ordered Mg0.2Cd0.4Zn0.4Te (#160), (11-20) surface, 6.7 Å thin film
functional: DFT-r2SCAN
electron affinity: 3.42 eV

Ba2HfO4 (#139), (001) surface, 13.5 Å thin film
functional: HSE06@PBE
theoretical energy band gap: 3.98 eV

InAl2As3 (#119), (100) surface, 4.1 Å thin film
functional: HSE06@PBE
theoretical Eg^dir: 2.453 eV

ZnCdGaAl3O8 (R3m)
functional: HSE06@PBE
theoretical width of the largest electronic gap close to EF: 4.557 eV
theoretical energy separation between the highest filled and lowest empty states: 4.557 eV

PdSeS (Pca21), (010) surface, 11.4 Å film
functional: optB88-vdW
VBM depth below vacuum: 4.57 eV

Zr6MnTe2 (P31m), neutral Mn-on-Zr antisite (13-fold site), 27-atom cell, from the pure elements
functional: MACE-MPA-0 (machine-learned potential)
defect formation energy: 1.30 eV

rock-salt lead monoselenide, (001) surface, 18.3 Å thin film
functional: DFT-PBE
electron affinity: 3.47 eV
measured: PbSe (Fm-3m): electron affinity = 4.2 eV

Ge2Sc2Se5 (P-3m1), sheet, 1 layer
functional: DFT-HSE06
theoretical energy band gap: 1.36 eV

GaAlN2 (Pm), neutral Ga vacancy (site 4 of 4), 32-atom cell, from the pure elements
functional: MACE-MPA-0+D3(BJ) (machine-learned potential)
defect formation energy: 6.91 eV

t-zirconium(IV) oxide
functional: rigid-ion Morse (force field)
remark: doubtful
V/N: 11.0 Å³/atom
measured: volume = 11.16 Å³/atom (diffraction)

ordered LiTa0.25Nb0.75O3 (#146)
functional: MACE-MPA-0 (machine-learned potential)
enthalpy of formation: -2.70 eV/atom

PtNiSi (I-4m2)
functional: AM05
mean density of states in a window of roughly ±0.2 eV centred on EF: 0.516 states/eV per atom
average vF: 5.520 10⁵ m/s

Pd6GeSi2 (#189), (10-10) surface, 17.0 Å thin film
functional: optB88-vdW
workfunction: 4.73 eV

NiAs-type PtBi (P63/mmc), (11-20) surface, 4.3 Å film
functional: DFT (LDA)
average nearest-neighbor distance: 2.690 Å
separation of the film's two opposite outermost atomic planes: 2.715 Å
smallest interatomic separation: 2.690 Å

wurtzite lithium bromide, neutral Br interstitial, in the lithium-rich limit, using a cell of 36 atoms
functional: PET-OMat-S (machine-learned potential)
defect formation energy: 4.45 eV

TiCoCuAl (Pmm2), (110) surface, 6.5 Å film
functional: DFT-r2SCAN
workfunction: 4.45 eV